Calculated properties

PET-OMAD-S (machine-learned potential) gives RhAl3 [P-6m2] an isotropic shear modulus μ (Hill approximation) of 40.81 GPa, a VRH Young's modulus of 107.6 GPa, a single-crystal elastic constant C11 of 142.0 GPa, a single-crystal elastic constant C12 of 52.78 GPa, a single-crystal elastic constant C13 of 76.26 GPa and a single-crystal elastic constant C33 of 228.4 GPa. Measurements on HgTe (F-43m) find a shear modulus of 14.7 GPa and a Young's modulus of 39.4 GPa (290 K, Hill average from single-crystal stiffnesses). PET-OMAD-S (machine-learned potential) gives wurtzite mercury telluride an isotropic shear modulus μ (Hill approximation) of 10.02 GPa, a VRH Young's modulus of 27.62 GPa, a single-crystal elastic constant C11 of 51.76 GPa, a single-crystal elastic constant C12 of 35.83 GPa, a single-crystal elastic constant C13 of 25.34 GPa and a single-crystal elastic constant C33 of 63.81 GPa. In experiments on MgO (Fm-3m), the Poisson's ratio is 0.173 (isotropic-solid value) and the longitudinal speed of sound is 9.32 km/s (293 K). In experiments on MgO (cubic, Fm-3m), the Young's modulus is 320 GPa. In experiments on MgO (periclase, Fm-3m), the shear modulus is 130.8 GPa (298 K). In experiments on MgO (rock salt, Fm-3m), the transverse speed of sound is 6.049 km/s (300 K, Hill average of single-crystal elastic constants, ultrasonic pulse). DFT-PBEsol gives B4 magnesium oxide an isotropic shear modulus μ (Hill approximation) of 41.30 GPa, a VRH Young's modulus of 110.6 GPa, a highest Gamma-point phonon wavenumber of the calculated cell of 543.3 cm^-1, a Poisson's ratio (Voigt–Reuss–Hill average) of 0.339, a polycrystalline P-wave velocity of 7.738 km/s and a S-wave velocity of the polycrystalline material of 3.821 km/s. PET-OMAD-S (machine-learned potential) predicts that Ti2RuMo [P4/mmm] has an isotropic shear modulus μ (Hill approximation) of 55.98 GPa, a VRH Young's modulus of 152.5 GPa, a single-crystal elastic constant C11 of 291.9 GPa, a single-crystal elastic constant C12 of 140.8 GPa, a single-crystal elastic constant C13 of 123.9 GPa and a single-crystal elastic constant C33 of 300.2 GPa. PET-OMAD-S (machine-learned potential) gives Zn2SSe [P3m1] an isotropic shear modulus μ (Hill approximation) of 31.36 GPa, a VRH Young's modulus of 81.84 GPa, a single-crystal elastic constant C11 of 115.4 GPa, a single-crystal elastic constant C12 of 53.22 GPa, a single-crystal elastic constant C13 of 39.60 GPa and a single-crystal elastic constant C33 of 132.7 GPa. In experiments on CsCl (Pm-3m), the shear modulus is 10 GPa (cubic, 293 K, polycrystal average from single-crystal data), the Young's modulus is 25 GPa (cubic, 293 K, polycrystal average from single-crystal data), the C11 is 36.7 GPa (single crystal, 300 K), the C12 is 8.9 GPa (CsCl structure, 298 K, adiabatic), the C44 is 8.17 GPa (single crystal, 286 K) and the Poisson's ratio is 0.266 (298 K, adiabatic, Hill average of single-crystal elastic constants, ultrasonic). PET-OMAD-S (machine-learned potential) gives B2 cesium chloride an isotropic shear modulus μ (Hill approximation) of 10.53 GPa, a VRH Young's modulus of 26.44 GPa, a single-crystal elastic constant C11 of 36.80 GPa, a single-crystal elastic constant C12 of 8.63 GPa, a single-crystal elastic constant C44 of 8.65 GPa and a Poisson's ratio (Voigt–Reuss–Hill average) of 0.256. DFT-PBEsol gives tetragonal lanthanum vanadate [I4_1/amd] an isotropic shear modulus μ (Hill approximation) of 34.85 GPa, a VRH Young's modulus of 95.06 GPa, a single-crystal elastic constant C11 of 198.9 GPa, a single-crystal elastic constant C12 of 38.34 GPa, a single-crystal elastic constant C13 of 77.98 GPa and a single-crystal elastic constant C33 of 297.2 GPa. Experiment gives LiI (Fm-3m) a shear modulus of 10.89 GPa (NaCl structure, polycrystal, 298 K, Voigt-Reuss-Hill average of single-crystal constants, from single-crystal elastic constants), a Young's modulus of 27.45 GPa (NaCl structure, polycrystal, 298 K, Voigt-Reuss-Hill average of single-crystal constants, from single-crystal elastic constants), a C11 of 28.5 GPa (NaCl type, 298 K, adiabatic), a C12 of 14.21 GPa (NaCl type, single crystal, 295 K), a C44 of 13.5 GPa (300 K) and a Poisson's ratio of 0.261 (rock salt, single crystal, 295 K, Hill average of single-crystal constants, ultrasonic pulse). PET-OMAD-S (machine-learned potential) predicts that LiI [Fm-3m] has an isotropic shear modulus μ (Hill approximation) of 14.98 GPa, a VRH Young's modulus of 36.54 GPa, a single-crystal elastic constant C11 of 42.14 GPa, a single-crystal elastic constant C12 of 11.52 GPa, a single-crystal elastic constant C44 of 14.76 GPa and a Poisson's ratio (Voigt–Reuss–Hill average) of 0.220. SevenNet-0 (machine-learned potential) predicts that HfWN [P3m1] has an isotropic shear modulus μ (Hill approximation) of 75.88 GPa, a VRH Young's modulus of 206.9 GPa, a single-crystal elastic constant C11 of 340.7 GPa, a single-crystal elastic constant C12 of 190.6 GPa, a single-crystal elastic constant C13 of 198.0 GPa and a single-crystal elastic constant C33 of 435.8 GPa. DFT-PBEsol predicts that half-Heusler TiPtGe (under an applied pressure of 12 GPa) has an isotropic shear modulus μ (Hill approximation) of 69.92 GPa, a VRH Young's modulus of 189.8 GPa, a single-crystal elastic constant C11 of 282.8 GPa, a single-crystal elastic constant C12 of 191.7 GPa and a single-crystal elastic constant C44 of 93.18 GPa. Measurements on GaN (P63mc) find a shear modulus of 121 GPa (wurtzite, single crystal, indentation), a Young's modulus of 295 GPa (nanoindentation), a C11 of 390 GPa (wurtzite, single crystal, bulk), a C12 of 145 GPa (single crystal, 300 K), a C13 of 110 GPa (wurtzite, 298 K) and a C33 of 398 GPa (single crystal, 300 K). GFN1-xTB (tight binding) predicts that hexagonal gallium nitride has an isotropic shear modulus μ (Hill approximation) of 52.92 GPa, a VRH Young's modulus of 134.4 GPa, a single-crystal elastic constant C11 of 175.6 GPa, a single-crystal elastic constant C12 of 64.42 GPa, a single-crystal elastic constant C13 of 49.41 GPa and a single-crystal elastic constant C33 of 201.2 GPa. DFT-PBEsol predicts that SiGe [P-6m2] has an isotropic shear modulus μ (Hill approximation) of 55.90 GPa, a VRH Young's modulus of 136.4 GPa, a single-crystal elastic constant C11 of 166.5 GPa, a single-crystal elastic constant C12 of 45.53 GPa and a single-crystal elastic constant C13 of 29.44 GPa.